O9Pb3Sn2Zr (Cmm2, #35), at the lattice parameters of Pb3ZrTi2O9 | DFT-PBE | mean distance to the nearest neighbour 2.094 Å | mean distance from the Sn site to its first shell of neighbours 1.977 Å
BBe2CsF2O3 (R32, #155) | GW (G0W0@PBE) | calculated smallest direct gap 8.714 eV [measured: optical gap 8.23 eV (UV absorption edge)]